Tm5Sb3 (Pnma): calculated and measured properties

Volume: measured: 26.37 Å³/atom (273 K, diffraction) | calculated: r2SCAN+rVV10 26.24 Å³/atom